We ran r²SCAN+rVV10 on Al17O21N3 (Cm) and found that its ΔHf is -3.06 eV per atom.
When Mo2Li2O7 (C2/c) is calculated with r²SCAN+U+rVV10, the ΔHf is -2.08 eV per atom.
We ran r²SCAN on Sc3GeN3 (Cm) (NM calculation) and found that its ΔHf is -1.63 eV per atom.
We ran HSE on AlInBa2O5 (P4/ncc) and found that its ΔHf is -2.37 eV per atom.
When Sr7LaMn8Se8O48 (P1) is calculated with r²SCAN+U, the ΔHf is -1.85 eV per atom.
When Mo3Hf13N16 (Cmmm) is calculated with r²SCAN, the ΔHf is -1.61 eV per atom.
When RuLaSi3 (I4mm) is calculated with DFT-LDA, the ΔHf is -0.77 eV per atom.
When GaIrTe4 (P2/m) is calculated with r²SCAN+D4, the ΔHf is -0.26 eV per atom.
We ran r²SCAN on YMgAlGeO6 (C2/c) and found that its ΔHf is -2.98 eV per atom.
When TiNaKGeO5 (P4/nmm) is calculated with r²SCAN, the ΔHf is -2.41 eV per atom.
We ran r²SCAN on Ir4Be3Zn (P4/mmm) and found that its ΔHf is -0.47 eV per atom.
We ran r²SCAN on Al3CuO6 (Pna2_1) and found that its ΔHf is -2.58 eV per atom.
When Cu2ZnSiSe2S2 (C2) is calculated with r²SCAN, the ΔHf is -0.58 eV per atom.
When Cd3Pd2 (C2/m) is calculated with r²SCAN+rVV10, the ΔHf is -0.31 eV per atom.
When Ba6Mg19Al4 (I4/mmm) is calculated with r²SCAN, the ΔHf is -0.11 eV per atom.
We ran r²SCAN+rVV10 on PdBa2O3 (Immm) and found that its ΔHf is -2.26 eV per atom.
We ran r²SCAN+U on Mo3TaCs8O16 (P-1) and found that its ΔHf is -2.22 eV per atom.
We ran optB86b-vdW on TiS2 (P6_3/mmc) and found that its ΔHf is -1.25 eV per atom. As measured, TiS2 (P-3m1) has a formation enthalpy of -407 kJ/mol, or -1.406 eV/atom (powder, thermochemical tables of Kubaschewski et al.).
We ran r²SCAN+rVV10 on Ca(O2)2 (I41/amd) and found that its ΔHf is -1.20 eV per atom.
When VAlO4 (Cmcm) is calculated with HSE, the ΔHf is -2.69 eV per atom.
When MoRbS2 (P2_1/m) is calculated with r²SCANh, the ΔHf is -1.04 eV per atom.
When CaCl2 (Pa-3) is calculated with r²SCAN, the ΔHf is -2.71 eV per atom. Experimentally, CaCl2 (CaCl2 type, Pnnm) has a formation enthalpy of -796 kJ/mol.
We ran r²SCAN+U on tetragonal spinel V2CoO4 and found that its ΔHf is -2.21 eV per atom.
We ran r²SCAN+rVV10 on NdHTe (P4/nmm) and found that its ΔHf is -1.32 eV per atom.